## TiNi₂Al₃ [P3̄m1], neutral antisite aluminum on the nickel sublattice (AlNi), 24-atom supercell
LAK results
density of states within about 0.4 eV of the Fermi level: 0.628 states/eV per atom

## marcasite-type OsP₂ [Pnnm], (0 1 0) surface, d_slab = 11.8 Å
LAK results
calculated smallest direct gap: 0.926 eV

## BaCaSn₂O₆ [I4̄2m]
DFT (PBEsol) results
density: 6.385 g/cm³
lattice constant a: 5.673 Å
mean distance from Sn to its 6 nearest neighbours: 2.064 Å

## SnSi₃O₈ [P2]
DFT (PBEsol) results
electron effective mass: 0.36 electron masses

## GaAl₂As₃ [P3m1], neutral antisite arsenic on the gallium sublattice (AsGa), 24 atoms per supercell, pure elements as reference
DFT-LDA results
formation energy: 2.0 eV

## Ga₂AlSb₃ [Imm2], (1 0 0) surface, d_slab = 4.4 Å
HSE06@PBE results
ionization energy: 5.3 eV

## HfSnO₄ [P2₁/m]
DFT (PBE) results
remark: doubtful: it includes the strain energy of another functional's geometry
formation energy: -2.4 eV per atom

## CuPt-type GaInAs₂, (112̄0) surface, d_slab = 4.2 Å
HSE06 hybrid DFT results
calculated smallest direct gap: 2.464 eV
experiment: Ga0.5In0.5As (alloy, F-43m): band gap = 0.72 eV (polycrystal, 300 K, direct, n = 5e16 to 2.5e18 cm-3, photoconductivity)

## Al₃PAs₂ [P3m1], (112̄0) surface, d_slab = 7.9 Å
r2SCAN+D3(BJ) results
electron affinity: 4.2 eV

## TiGeSi [Fdd2], (1 0 0) surface, d_slab = 3.7 Å
r2SCAN meta-GGA results
work function: 4.0 eV

## hcp Ru [P6₃/mmc], (101̄0) surface, d_slab = 18.6 Å
DFT (PBEsol) results
work function: 4.9 eV
experiment: work function = 4.6 eV (single crystal, (10-10) face, recommended from several methods)

## HfZrO₄ [Pmmn]
r2SCAN+D3(BJ) results
volume: 11 Å³ per atom

## Al₂Cu [C2/m], (1 0 0) surface, d_slab = 11.9 Å
DFT (PBEsol) results
surface energy: 1.2 J/m²

## GeBiSbTe4 [R3m], sheet, 2 layers
DFT-LDA results
remark: doubtful
work function: 4.2 eV

## vacancy-ordered double perovskite Cs₂SnCl₆ [Fm3̄m]
GW (G0W0 from PBE) results
calculated band gap: 5.2 eV
experiment: optical gap = 4.89 eV (powder, diffuse reflectance)

## HfTiZr2O8 [I-42m], neutral O vacancy (4-fold site), 24-atom cell
DFT (PBEsol) results
largest shift of a host atom: 0.230 Å

## TiNiSi₂ [Pmn2₁], (1 0 0) surface, d_slab = 7.6 Å
DFT-LDA results
remark: doubtful: it includes the strain energy of another functional's geometry
surface energy: 1.8 J/m²

## BN [P6̄m2], sheet, 2 layers thick
LDA (VWN) results
calculated smallest direct gap: 4.371 eV
experiment: BN (hexagonal (h-BN), P63/mmc): smallest direct gap = 6.45 eV (film, doped, 300 K, photocurrent excitation spectroscopy)

## CdBe₄S₃Se₂ [R3m], (112̄0) surface, d_slab = 5.4 Å
r2SCAN meta-GGA results
electron affinity: 3.5 eV

## LiP₅ [Pna2₁], (1 0 0) surface, d_slab = 15.7 Å
DFT-LDA results
calculated band gap: 0.7 eV

## Sr₂NF, (11-20) film, t_film ≈ 8 Å, surface ∥ parent {110}_cubic, outermost F → Cl
HSE06 hybrid DFT results
calculated band gap: 1.4 eV

## MnTe [P6₃/mmc], (112̄0) surface, d_slab = 4.1 Å
DFT (PBEsol) results
remark: not the ground state
calculated band gap: 0.0 eV
experiment: MnTe (P63/mmc): band gap = 1.3 eV (roughly, an indirect gap, at liquid-helium temperature, on a bulk sample)

## Sc₂GaAl₃N₆ [Cm]
DFT (PBEsol) results
lattice constant a: 11.66 Å
lattice constant b: 3.253 Å
lattice constant c: 7.643 Å

## WMo₂S₂Se₄ [Cm], sheet, 1-layer
PBE+D3(BJ) results
ionization energy: 5.4 eV